Simulation summary

C2 Cl6 Zn1 (P2_1/c), under 2 GPa by HSE06+D3 -> computed band gap 4.66 eV
ordered YSc0.5In0.5N2 (Pmmm), lattice fixed to that of Y2ScGaN4 by EV93 -> computed smallest direct gap 0.954 eV
C3 Mo1 Ta3 W2 (P3m1) by LDA -> density of states within about 0.2 eV of the Fermi level 0.333 states/eV per atom
Bi1 In2 La1 Se4 (P2/m), biaxially strained by +2.4% in the (010) plane by PBEsol -> energy relative to the unstrained cell 7.233 meV/atom, mean in-plane stress, positive in tension 1.641 GPa
Sr2FeZnO6 (Fm-3m), at 3 GPa by WC -> net magnetic moment 0.40 μB per atom
Lu1 Ti1 Zr6 (P-6m2) by r2SCAN -> density of states within about 0.2 eV of the Fermi level 0.702 states/eV per atom
KCoBr3 (P63/mmc), spins ferromagnetic by PBEsol -> formation energy -0.98 eV per atom
Mg2Ni10As3P (C2), +3% biaxial strain in the (010) plane by HSEsol -> volume 12.8 Å³ per atom
SnBr2 (P42/mnm) by HSE06 -> computed smallest direct gap 2.336 eV [measured: SnBr2 (Pnma): band gap 3.4 eV]
Al1 Co3 Ru3 (R3m), -1.2% uniaxial deformation along [0001] by PBEsol (remark: not the ground state) -> net magnetic moment 0.53 μB per atom
Rh (metallic rhodium), biaxially strained by -1% in the (110) plane by OFR2 -> volume 13.4 Å³ per atom [measured: unstrained Rh (Fm-3m): volume 13.75 Å³/atom (diffraction)]
Nb7 Sn1 (I4/mmm) by r2SCAN -> lowest optical phonon at the zone centre (negative if imaginary) 83.78 cm⁻¹